Calculated properties

3C-SiC, +1.2% strain applied along the [110] axis by HSE06@PBE => theoretical minimum direct band gap 5.657 eV [measured: unstrained SiC (cubic, F-43m): smallest direct gap 6.0 eV (300 K)]
LiF (space group Fm-3m) by PBE0@PBE => theoretical minimum direct band gap 12.29 eV [measured: band gap 14.2 eV]
ZnO (space group F-43m), -2% biaxial strain in the (111) plane by DFT-LDA => theoretical minimum direct band gap 0.631 eV [measured: unstrained ZnO (zinc blende, F-43m): band gap 3.27 eV]
strontium molybdenum sulfide (SrMoS4) (space group I4_1/a) by DFT (PBE) => theoretical minimum direct band gap 0.833 eV
scandium indium aluminum nitride (ScInAlN3) (space group P3m1) by GW (G0W0@PBE) => theoretical minimum direct band gap 3.475 eV
fluorite CeO2, +2% (001) biaxial strain, out-of-plane dimension fixed by PBEsol+D3 => theoretical minimum direct band gap 1.846 eV [measured: unstrained CeO2 (cubic fluorite, Fm-3m): smallest direct gap 3.27 eV (powder, UV-vis absorption)]
cadmium zinc oxide (CdZn2O3) (space group I-4m2) by PBE+D4 => theoretical minimum direct band gap 0.161 eV
B3N2As (space group I-4m2), -2% uniaxial strain along [100] by GFN1-xTB (tight binding) => theoretical minimum direct band gap 3.254 eV
vacancy-ordered double perovskite Rb2TiCl6 (space group Fm-3m) by GLLB-SC => theoretical minimum direct band gap 3.838 eV
CdZnS2 (space group P63mc), on the lattice of HgZnS2 by HSE06@PBE => theoretical minimum direct band gap 2.381 eV
BeCdSSe (space group P3m1) by PBE0@PBE => theoretical minimum direct band gap 2.684 eV
BN (space group F-43m), at 5 GPa by MS2 => theoretical minimum direct band gap 9.869 eV [measured: BN (hexagonal (h-BN), P63/mmc): smallest direct gap 6.4 eV (film, 300 K, photocurrent spectroscopy)]
AlBN2 (space group R3m) by PW91 => theoretical minimum direct band gap 3.821 eV
rock-salt NaCl (space group Fm-3m), -0.8% uniaxial strain along [110] by HSE06@PBE => theoretical minimum direct band gap 6.484 eV [measured: unstrained NaCl (cubic, Fm-3m): band gap 8.8 eV]
diamond (C), +1.6% isotropic strain within the (001) plane by PBE0 => theoretical minimum direct band gap 7.310 eV [measured: unstrained C (diamond, Fd-3m): smallest direct gap 7.02 eV (single crystal, 295 K, type IIb, optical)]
NaInO2 (space group R-3m), -0.75% uniaxial strain along [0001] by DFT (PBEsol) => theoretical minimum direct band gap 2.124 eV [measured: NaInO2 (R-3m): optical gap 3.85 eV (from a Tauc plot, at an unstated temperature, by diffuse reflectance, on a powder)]
LiBC (space group P6_3/mmc), +1% [1-100] uniaxial strain, lateral dimensions fixed by WC => theoretical minimum direct band gap 1.347 eV
rutile SnO2 (space group P4_2/mnm), Pnnm starting model by HSE06 hybrid DFT => theoretical minimum direct band gap 2.728 eV [measured: band gap 3.7 eV (rutile)]
NaSbF6 (space group Fm-3m) by PBE0@PBE => theoretical minimum direct band gap 8.507 eV
GaBP2 (space group P-4m2), -1.5% biaxial strain in the (001) plane, other dimensions held by DFT (PBEsol) (remark: doubtful: the gap is so narrow that the bands may be crossed or inverted) => theoretical minimum direct band gap 0.569 eV
magnesium zinc oxide (MgZnO2) (space group P4/mmm) by GW (G0W0@PBE) => theoretical minimum direct band gap 4.593 eV [measured: MgZnO2 (alloy, P63mc): band gap 4.5 eV (film)]
CdCS3 (space group R-3c) by r2SCAN meta-GGA => theoretical minimum direct band gap 1.671 eV
cubic CdTe by HSE06 hybrid DFT => theoretical minimum direct band gap 1.553 eV [measured: band gap 1.47 eV (zinc blende, 298 K)]
matlockite (PbFCl) (space group P4/nmm) by HSE06@PBE => theoretical minimum direct band gap 4.523 eV [measured: optical gap 4.59 eV (single crystal, transmission edge)]